Computed values

Na₂Ti₂As₂N (I4/mmm); r2SCAN+rVV10; average volume per atom 17.6 Å3/atom
NbBeC (P-6m2); r2SCAN meta-GGA; average volume per atom 9.4 Å3/atom
Na₃Sr₃GaAs₄ (P6₃mc); r2SCAN meta-GGA; average volume per atom 27.4 Å3/atom; vs experiment: volume 27.33 Å³/atom (diffraction)
SrCuAs (P6₃/mmc); HSE06 hybrid DFT; average volume per atom 22.6 Å3/atom
Li4Mg2ON2 (P3m1); r2SCAN+rVV10; average volume per atom 9.8 Å3/atom
ThP₂ (Pnma); r2SCAN+rVV10; average volume per atom 21.8 Å3/atom
Ir2TaGa (I4/mmm); r2SCAN meta-GGA; average volume per atom 15.0 Å3/atom
K₂Zn(CO₃)₂ (P-4); r2SCAN meta-GGA; average volume per atom 18.3 Å3/atom
KLuS₂ (R-3m); HSE06+D3; average volume per atom 23.7 Å3/atom; vs experiment: volume 24.61 Å³/atom (301 K, diffraction)
TiBi (P63/mmc); r2SCAN meta-GGA; average volume per atom 24.0 Å3/atom
Ge3AsTe2 (R-3m); r2SCAN+rVV10; average volume per atom 26.1 Å3/atom
Pb5Ti6O15(SeO3)2 (R-3m); r2SCAN meta-GGA; average volume per atom 13.0 Å3/atom